Formula & Space group & Case & Method & Remark & Result & experimental value \\
\hline
trigonal Au$_{3}$Mg$_{2}$Y & P-3m1, #164 & - & r2SCAN & - & atomic volume 19.7 Å3/atom & - \\
tetragonal VTi$_{2}$O$_{6}$ & P4$_{2}$/mnm, #136 & - & r2SCAN+U & - & magnetic moment per atom 0.00 Bohr magnetons per atom & - \\
hexagonal TlNiSm & P-62m, #189 & - & PBEsol & 4f moments left out & magnetic moment per atom 0.00 Bohr magnetons per atom & - \\
Tb3MgCd2 & Cmmm & - & r2SCAN & - & intrinsic resistivity at 300 K 66.4 μΩ·cm & - \\
tetragonal ordered Pd$_{3}$Ga$_{0.5}$Al$_{0.5}$ & P4/mmm, #123 & (112) facet & r2SCAN & - & surface energy σ 1.33 J/m^2 & - \\
rhombohedral Al$_{6}$C$_{3}$N$_{2}$ & R-3m, #166 & - & r2SCAN+rVV10 & - & atomic volume 10.8 Å3/atom & volume = 11.08 Å³/atom (diffraction) \\
tetragonal Zn$_{2}$SiTe$_{4}$ & I-4, #82 & temperature: 600, bands: hse06, carriers: electrons, doping: 19 & AMSET without the carriers' screening of phonons (r2SCAN's bands fitted to HSE06's, with spin-orbit coupling) & - & AMSET-calculated electron mobility μ$_{e}$ at 600 K 68 cm2/V·s; AMSET electron mobility along the second-best axis at 600 K 64 cm2/V·s; POP share of the total electron scattering rate at 600 K (pure crystal) 91 %; polar optical phonon scattering rate of electrons in the pure crystal at 600 K 64.5 per ps; AMSET carrier mobility at an n-type doping level of 10¹⁹ cm⁻³ and T = 600 K 54 cm2/V·s; electrical conductivity σ calculated with AMSET for 10¹⁹ cm⁻³ electron doping at 600 K 87 S/cm & - \\
orthorhombic Bi$_{3}$Zr$_{2}$Hf & Cmcm, #63 & - & r2SCAN & - & ratio of the second-largest to the largest principal plasma energy 0.81; α$_{sol}$ (flat surface) 48 %; visible light transmission (VLT) at 10 nm film thickness 22 %; LSPR quality factor −ε′/ε″ (λ = 633 nm) 0.00; R at 633 nm 51 %; polarization contrast in reflectance at 633 nm 8 points & - \\
Mg5In3 & Fmmm & - & optB86b-vdW & - & magnetic moment per atom 0.00 Bohr magnetons per atom & - \\
orthorhombic Hg$_{2}$PbO$_{4}$ & Pbam, #55 & - & HSE06 & - & E$_{form}$ -0.41 eV per atom & - \\
NiAs-type IrSb & - & - & r2SCAN+rVV10 & - & E$_{form}$ -0.22 eV per atom & - \\
tetragonal Al$_{4}$Rh$_{3}$Fe & P4/mmm, #123 & - & r2SCAN & - & E$_{form}$ -0.92 eV per atom & - \\